Calculated properties

crystal	symmetry	case	measured	theory	remark	result
ordered Sr0.5Ca0.5TiO3	P4/mmm, tetragonal	at the lattice parameters of BaCaTi2O6	-	hybrid DFT (HSE06)	-	calculated direct gap E_g,dir 3.298 eV
ordered Ta0.5Nb0.5P	P-6m2, hexagonal	-	-	DFT (PBE)	-	crystal density 8.609 g/cm3; average nearest-neighbour interatomic distance 2.542 Å; unit-cell parameter a 3.398 Å; unit-cell edge length c 6.479 Å; average nearest-neighbor distance at the 6-coordinate P site 2.544 Å
ordered BaZr0.5Ti0.5O3	Fm-3m, cubic	-1.2% uniaxial deformation along [001]	-	rigid-ion Morse (force field)	-	atomic volume 14 A^3/atom
Sr2HfSnO6	C2/m, monoclinic	at 4.5 GPa	-	optB88-vdW	doubtful	conduction-band effective mass 0.50 m₀
sarcopside-type Ni3P2O8	-	-	-	mBJ	-	highest spin magnetic moment among all atomic sites 1.835 μB
Pd8In3Sn	P-6m2, hexagonal	at 12 GPa	-	CHGNet 0.3.0 (machine-learned potential)	-	atomic volume 16 A^3/atom
Sr2ZrSnO6	I4/m, tetragonal	(110) biaxial strain, ε = +2%	-	DFT (PBEsol)	-	calculated direct gap E_g,dir 3.909 eV
LiNiVF6	P42nm	-	-	DFT (r2SCAN)	-	total magnetic moment per atom 0.0 μ_B/atom
TiTaNb2Co8	R3m	-	-	DFT (r2SCAN)	-	heat of formation -0.1 eV per atom
BaMnSbBi	I4/mmm, tetragonal	-	-	PET-OMat-S (machine-learned potential)	-	heat of formation -0.4 eV per atom
Lu2GaScO6	P-6m2, hexagonal	+1.5% uniaxial deformation along [1-100]	-	DFT (LDA)	-	calculated bandgap 2.8 eV
cubic ZrO2	-	at 8 GPa	ZrO2 (Fm-3m) at ambient pressure: volume = 10.99 Å³/atom (diffraction)	DFT (r2SCAN)	-	atomic volume 11 A^3/atom
ordered In0.5Ga1.5O3	Cm, monoclinic	-2% uniaxial deformation along [100]	-	DFT (PBE)	doubtful	m_h* (harmonic average over directions) 3.247 m₀
Ag2CdGeSe4	Aem2, orthorhombic	-	-	DFT (PBEsol)	-	crystal density 5.777 g/cm3; average nearest-neighbour interatomic distance 2.470 Å; unit-cell parameter a 8.434 Å; unit-cell edge length b 8.438 Å; unit-cell edge length c 11.58 Å
CoAg2Al5	P-3m1, trigonal	+1.6% uniaxial deformation along [0001]	-	DFT (PBE)	-	calculated bandgap 0.0 eV
Au2AgIn	P-6m2	-	-	WC	-	DOS near E_F (about ±0.2 eV) 0.254 states/eV per atom; mean Fermi velocity ⟨v_F⟩ 10.28 10⁵ m/s